DFT results

We ran rVV10 on KSbSeTe in R3m, No. 160 and found that its calculated band gap is 0.80 eV.
When Cs2TeO3 in P321, No. 150 is calculated with DFT-HSE06, the calculated band gap is 4.68 eV.
We ran MVS on C12H24MnN6O2S4 in P2_1/c, No. 14 and found that its calculated band gap is 3.15 eV.
We ran HISS+SOC on Au4NbMg3 in P4/mmm, No. 123 (+2% biaxial strain in the (001) plane) and found that its calculated band gap is 0.00 eV.
We ran DFT (LDA) on Zn2Co3Si in P-3m1, No. 164 and found that its calculated band gap is 0.00 eV.
When Sn2Fe2Ag4Se7S in Pm, No. 6 (at 2 GPa) is calculated with PBEsol+SOC, the calculated band gap is 0.00 eV.
When HfO2 in Pbcn, No. 60 (-1.5% uniaxial strain along [001]) is calculated with evGW@r2SCAN, the calculated band gap is 7.35 eV. Experiment gives unstrained HfO2 (monoclinic, P21/c) a band gap of 5.8 eV.
When Zr4MoCN4 in Imm2 is calculated with DFT-HSE06, the calculated band gap is 0.00 eV.
When beta-BeO (+0.5% biaxial strain in the (001) plane) is calculated with PBE0@PBE, the calculated band gap is 9.72 eV. In experiments on unstrained BeO (P63mc), the band gap is 10.6 eV.
When HgYCsSe3 in Cmcm, No. 63 (+1.5% uniaxial strain along [010], other dimensions held) is calculated with rSCAN, the calculated band gap is 1.81 eV. Measurements on unstrained HgYCsSe3 (orthorhombic, Cmcm) find an optical gap of 2.54 eV (single crystal, (001) face).
When AlIrVLi in F-43m, No. 216 (on the lattice of LiTaIrAl) is calculated with optB86b-vdW, the calculated band gap is 0.00 eV.
When Sn3Se4 in P2_1/c, No. 14 is calculated with DFT-HSE06, the calculated band gap is 0.00 eV.
We ran mBEEF on ordered W3Te0.5S1.5 in Amm2, No. 38 and found that its calculated band gap is 0.00 eV.
When Y4P3Bi in Pm-3m, No. 221 (at 2 GPa) is calculated with DFT-HSE06, the calculated band gap is 0.00 eV.
When NdGeSi in Cmcm, No. 63 is calculated with PBEsol+SOC, the calculated band gap is 0.00 eV.
We ran rVV10 on skippenite (Bi2Se2Te) in R-3m, No. 166 and found that its calculated band gap is 0.45 eV. When Bi2Se2Te (alloy, R-3m) is measured, the band gap is 0.25 eV (ARPES at 10-80 K).